Calculated properties

PBEsol run on GaInAs₂ [R-3m], +0.75% biaxial strain in the (11-20) plane finished: V/N = 20.7 Å3/atom
SevenNet-0 (machine-learned potential) run on Ni7Sb [P-6m2] finished: V/N = 11.8 Å3/atom
MACE-MPA-0 (machine-learned potential) run on epsilon1-Cu₃Ge, +2.4% uniaxial strain along [010] finished: V/N = 12.9 Å3/atom
HSE06+D3(BJ) run on NaCl-type HgS finished: V/N = 20.1 Å3/atom [experiment: HgS (F-43m): volume 25.05 Å³/atom (diffraction)]
PBEsol+D3(BJ) run on monoclinic GaTe finished: V/N = 27.9 Å3/atom [experiment: volume 29.94 Å³/atom (diffraction)]
r2SCAN run on Cd₆S₂Se₃Te [Cm] finished: V/N = 28.7 Å3/atom
MACE-MPA-0 (machine-learned potential) run on Au₂NiCo₃Mn₂N [Fmm2], -2.25% biaxial strain in the (001) plane finished: V/N = 12.1 Å3/atom
r2SCAN run on β-TiAl₂O₅ [Cmcm] finished: V/N = 10.2 Å3/atom
PBEsol run on SnBaF₆ [Fm-3m], +1.6% biaxial strain in the (111) plane finished: V/N = 23.6 Å3/atom
GAM run on InGaZnO4 [R3m], +1.5% biaxial strain in the (11-20) plane finished: V/N = 12.6 Å3/atom
r2SCAN run on Al₆NiRh₃ [Amm2], at 12 GPa finished: V/N = 12.7 Å3/atom
r²SCAN-L run on Li₂MgSiTe₄ [I-42m] finished: V/N = 30.0 Å3/atom